DFT results

Crystal, Symmetry, Theory, Bulk modulus [GPa], observed
B1 YS, -, r²SCAN, 101, "bulk modulus 93 GPa (powder, high-pressure energy-dispersive XRD)"
YScB₄, P6/mmm, PET-OMat-S (machine-learned potential), 158, -
Zr₂RuGe, P2₁/m, GGA-PBEsol, 144, -
Ta₂VMoC₄, R3m, SevenNet-l3i5 (machine-learned potential), 310, -
Al6As5Sb, P-4m2, GGA-PBEsol, 68, -
B1 YSb, -, GGA-PBEsol, 66, bulk modulus 66 GPa (NaCl type)
HfTi₂ZrN₄, P3m1, MACE-MPA-0 (machine-learned potential), 251, -
B₃N₂P, P3m1, GFN1-xTB (tight binding), 267, -
Ta₄WRe, P4/mmm, HSE, 253, -
BiSbTe2Cl2, Pm, optB88-vdW, 26, -
LuClI₂, P2₁/m, HSE06+D3(BJ), 19, -
BaAlSiN₃, P2₁, PET-MAD-S 1.6 (machine-learned potential), 161, -
ZnTlInSnP₄, I-4, MACE-MPA-0 (machine-learned potential), 66, -
Cd3InGa2Sb3S3, Cm, GGA-PBEsol, 52, -
Al₅As₃Sb₂, I-4m2, PET-OMAD-S+D3(BJ) (machine-learned potential), 64, -
Ba₂Pt₂RhAuB₄, C222, PET-OMat-S (machine-learned potential), 89, -